We ran DFT (PBEsol) on ZrGe₂SiO₈ (C2/m, monoclinic) and found that its atomic volume is 9.8 Å3/atom.

We ran hybrid DFT (HSE06) on Cd₂SSe (P4̄m2, tetragonal) (in the unit cell of Hg₂SSe) and found that its calculated minimum direct energy gap is 1.738 eV.

We ran Tersoff (force field) on 10H-silicon carbide (P3m1, trigonal) (uniaxial strain ∥ [11̄00]: +1.2%) and found that its atomic volume is 10.4 Å3/atom. Experimentally, unstrained SiC (P3m1) has a volume of 10.34 Å³/atom (diffraction).

We ran DFT (PBE) on HfTi₂N₃ (P3̄m1, trigonal) and found that its density of states N(E) averaged over approximately EF ± 0.2 eV is 0.367 states/eV per atom.